Computed values

1. cubic SSeZr in F-43m, No. 216: HSE06 theoretical direct gap E_g^dir 0.82 eV
2. rhombohedral BiLiO3 in R-3, No. 148: r²SCAN theoretical bandgap 1.74 eV; vs experimental value: BiLiO3 (Pccn): band gap = 1.63 eV
3. orthorhombic AlCaMnO4 in Pnma, No. 62, ion: Ca, by: vacancy, directions: 1: a search for hops corrected in HSE06 (with a learned potential, which alone relaxed some or all structures) E_m(V_Ca) along the lowest-barrier path (HSE06) 0.53 eV
4. TiNbMn2Si2 in Pmn21: r²SCAN average energy of a set of vacancies 2.40 eV
5. tetragonal BCu2InS4 in I-4, No. 82: r2SCAN+rVV10 formation energy per atom -0.52 eV atom⁻¹
6. hexagonal MgSe in P63/mmc, No. 194: HSE06 theoretical bandgap 2.92 eV; vs experimental value: MgSe (zincblende, F-43m): band gap = 4.0 eV
7. hexagonal BiKMg in P63/mmc, No. 194, neutral Mg vacancy defect (VMg), Mg-rich: r²SCAN formation energy E_f 2.11 eV
8. NiZrTe2 in P3m1: r2SCAN+rVV10 cell volume per atom 23.4 A^3/atom
9. orthorhombic FeO4Ta in Pmma, No. 51: r2SCAN+U magnetic moment per atom 0.00 μB per atom
10. Pa2CuAu3 in Fmmm, neutral Cu vacancy: PBEsol net magnetic moment of the vacancy supercell relative to the pristine supercell 0.00 Bohr magnetons
11. orthorhombic AlCo3Si5 in Imm2, No. 44: r²SCAN shear modulus 60 GPa, Young's modulus E 163 GPa
12. monoclinic O11V2W2 in C2/m, No. 12: G0W0 from r2SCAN theoretical fundamental band gap from G₀W₀ 2.34 eV
13. monoclinic B2CaMnO6 in C2/c, No. 15: HSE06 theoretical bandgap 3.12 eV
14. Rb3BO3 in R-3c: G0W0 from r2SCAN theoretical fundamental band gap from G₀W₀ 4.45 eV
15. orthorhombic AgAl2CsZn12 in Amm2, No. 38: r2SCAN+rVV10 calculated density 6.16 g/cm³, decomposition energy ΔE_d (compound minus competing phases) 47 meV atom⁻¹, atomization energy per atom 1.97 eV atom⁻¹, density of states at the Fermi level 0.21 per eV per atom
16. CuTa16Mo7O48 in C2/m: r2SCAN+U theoretical bandgap 0.18 eV
17. monoclinic As2Ba4Te(31-2) slab in Cc, No. 9: r2SCAN+rVV10 surface formation energy 0.68 J m⁻²
18. Ba2(O2)(OH)2 in P21/c: HSE06 theoretical direct gap E_g^dir 4.83 eV
19. BaThSc2OsGeN in P4/nmm: r²SCAN cell volume per atom 22.3 A^3/atom
20. tetragonal Al4Ba(100) slab in I4/mmm, No. 139: r²SCAN surface formation energy 0.83 J m⁻²
21. monoclinic Al4C9Hf12 in C2/m, No. 12: r²SCAN formation energy per atom -0.93 eV atom⁻¹
22. tetragonal AuRuTa2 in P4/nmm, No. 129: PBEsol cell volume per atom 16.4 A^3/atom
23. trigonal Ir9La4Si2(10-12) slab in P-3m1, No. 164: r2SCAN+rVV10 surface formation energy 2.11 J m⁻²
24. orthorhombic F6IrNO2 in Cmmm, No. 65: r2SCAN+rVV10 calculated density 4.70 g/cm³, decomposition energy ΔE_d (compound minus competing phases) -51 meV atom⁻¹, atomization energy per atom 3.61 eV atom⁻¹
25. trigonal FIrO15Pt7(01-11) slab in P32, No. 145: r²SCAN surface formation energy 1.60 J m⁻²
26. orthorhombic Cu2Se3Si in Cmc21, No. 36, interstitial H atom (H_{i}): r2SCAN+rVV10, against HSE06's band edges donor ionization energy 1.24 eV, E_A − E_V 0.50 eV, deepest defect level measured from the nearest band edge 0.50 eV, formation energy of H_i⁺ at the VBM 1.14 eV
27. tetragonal CuN2Ta in I-42d, No. 122: HSE06+D3 theoretical direct gap E_g^dir 2.10 eV, theoretical E_g^SOC 1.14 eV, calculated density 9.18 g/cm³, decomposition energy ΔE_d (compound minus competing phases) 269 meV atom⁻¹; vs experimental value: CuN2Ta (delafossite, R-3m): band gap = 1.5 eV (powder, diffuse reflectance)
28. Hf5NbC6 in C2/m, (131) surface, slab: large: RPBE ΔE_ads(OH) at the RPBE level -0.20 eV
29. tetragonal BaCrP in P4/nmm, No. 129, scheme: MBD-FI, parts: layers: HSE06 without dispersion (on r2SCAN+rVV10's structures) HSE06 exfoliation energy without dispersion correction 15.1 meV/Å^2
30. Cr3Si4 in I4/mmm: r²SCAN calculated density 5.49 g/cm³, decomposition energy ΔE_d (compound minus competing phases) 64 meV atom⁻¹, atomization energy per atom 4.35 eV atom⁻¹, density of states at the Fermi level 0.36 per eV per atom
31. triclinic Cs8O12Pb7Sn(011) slab in P1, No. 1: r²SCAN (remark: about 0.4 eV more on a face of like energy) electron affinity (semilocal DFT) 0.66 eV, IE (semilocal DFT) 3.13 eV
32. triclinic In2KO12Ta3TlW(010) slab in P-1, No. 2: r²SCAN surface formation energy 0.76 J m⁻²